Relaxed structures from a DFT study of AlSb (F-43m) with Si on 6.25% of the Al sites (1.1×10²¹ cm⁻³); periodic array of neutral dopants, at the undoped r2SCAN+rVV10 lattice

They can include metastable forms, forms that only their symmetry keeps from distorting, and reference structures, such as a clean host or a free molecule. Many lattices were held, and may come from another functional.

A doped cell (Al15SiSb16), relaxed in r2SCAN on the undoped crystal's lattice:
{"group": "I-43m", "cell": {"a": 12.316}, "sites": [["Al", "6b", 0, 0, 0.5], ["Al", "24g", 0.0013, 0.2497, 0.7503], ["Sb", "8c", 0.1248, 0.1248, 0.1248], ["Sb", "24g", 0.1246, 0.3745, 0.3745], ["Si", "2a", 0, 0, 0]]}
